Computed values

HSE06@PBE gives a free-standing 2D crystal of ordered ZrS1.25Se0.75 (biaxially strained in plane by +0.8%) a computed direct gap Eg,dir of 1.749 eV.
GW (G0W0@PBE) gives PbTiO3 (R3m) a computed direct gap Eg,dir of 4.190 eV.
GW (G0W0@PBE) gives rutile titanium(IV) oxide (No. 136) (+4.5% shear, axes [001] and [100]) a computed direct gap Eg,dir of 3.223 eV. Experimentally, unstrained TiO2 (rutile, P42/mnm) has a smallest direct gap of 3.2 eV.
HSE06@PBE gives In3GaAl2N6 (No. 8) a computed direct gap Eg,dir of 1.854 eV.
GFN1-xTB (tight binding) gives ordered Sn0.125Si0.375Ge0.5 (No. 121) (+2.4% shear, axes [001] and [110]) (remark: doubtful: the gap is so narrow that the bands may be crossed or inverted) a computed direct gap Eg,dir of 0.533 eV.
HSE06@PBE predicts that Ca2ZnN2 (No. 139) (+2.4% biaxial strain parallel to (001)) has a computed direct gap Eg,dir of 2.087 eV. In the lab, unstrained Ca2ZnN2 (crystalline Ca2ZnN2, I4/mmm) shows a smallest direct gap of 1.9 eV (powder).
PBE0@PBE gives Hf2ZrS6 (No. 12) a computed direct gap Eg,dir of 2.529 eV.
hybrid DFT (HSE06) predicts that Cs3Bi (tricesium bismuthide) (No. 225) (cell parameters taken from Rb3Bi) has a computed direct gap Eg,dir of 1.657 eV.